EuPtGe₃ (I4mm, no. 107); PBEsol; lattice constant a: 4.446 Å; lattice constant c: 9.935 Å; density: 9.554 g/cm³; mean distance to the nearest neighbour: 2.612 Å; shortest distance between two atoms: 2.423 Å; vs observed: a = 4.475 Å (BaNiSn3-type tetragonal, powder XRD)
Pb₃SnS₄ (P1̄, no. 2); HSE06; lattice constant a: 4.194 Å; lattice constant b: 7.263 Å; lattice constant c: 7.267 Å
CrMn2Ga (P4/mmm); r2SCAN (remark: doubtful); lattice constant a: 3.131 Å; lattice constant c: 5.926 Å; density: 6.619 g/cm³; mean distance to the nearest neighbour: 2.656 Å; shortest distance between two atoms: 2.648 Å
WPd₃Cu₂ (P4/mmm, no. 123), vanadium atom occupying a W lattice site, on 1 of 4 sublattice sites; r2SCAN; lattice constant a: 2.762 Å; lattice constant c: 10.82 Å; mean distance from the doped site to its 12 nearest neighbours: 2.734 Å; change in volume per atom: -0.611 %
K2NiF4-type Ba₂SnO₄, Bi_Sn center, on 1 of 5 sublattice sites; HSE06; lattice constant a: 4.201 Å; lattice constant c: 13.28 Å; mean distance from the doped site to its 6 nearest neighbours: 2.194 Å; change in volume per atom: 2.489 %
Ir₂Rh₇ (P3̄1m, no. 162), Pt_Ir center, on 1 of 6 sublattice sites; r2SCAN; lattice constant a: 4.670 Å; lattice constant c: 6.605 Å; mean distance from the doped site to its 12 nearest neighbours: 2.717 Å; change in volume per atom: 0.312 %
NbW₄S₈Se₂ (Cm, no. 8); r2SCAN+rVV10; lattice constant a: 27.25 Å; lattice constant b: 3.238 Å; lattice constant c: 6.489 Å
La₂GaTe (Cmcm, no. 63), Al_Ga center, on 1 of 8 sublattice sites; r2SCAN; lattice constant a: 4.667 Å; lattice constant b: 24.53 Å; lattice constant c: 4.429 Å; mean distance from the doped site to its 2 nearest neighbours: 2.767 Å; change in volume per atom: 0.323 %
Co₄Pd₃ (P3m1, no. 156), Cd_Pd center (site 1 of 6), 5.56% Cd-doped; r2SCAN; lattice constant a: 2.652 Å; lattice constant c: 29.62 Å; mean distance from the doped site to its 12 nearest neighbours: 2.699 Å; change in volume per atom: 0.640 %
demicheleite-(Cl) (BiSCl); rev-vdW-DF2; lattice constant a: 7.798 Å; lattice constant b: 3.997 Å; lattice constant c: 9.884 Å; vs observed: a = 7.7, b = 4, c = 9.87 Å (diffraction, on the paper's own axes)
full-Heusler HfNi₂Sn (Fm3̄m, no. 225), Nb_Hf center, on 1 of 8 sublattice sites; r2SCAN; lattice constant a: 6.218 Å; mean distance from the doped site to its 8 nearest neighbours: 2.636 Å; change in volume per atom: -0.460 %
Cd₂HgZn₂Te₅ (Cm, no. 8), In_Cd center (site 1 of 2), on 1 of 6 sublattice sites; r2SCAN; lattice constant a: 7.867 Å; lattice constant b: 4.538 Å; lattice constant c: 18.67 Å; mean distance from the doped site to its 4 nearest neighbours: 2.886 Å; change in volume per atom: 1.353 %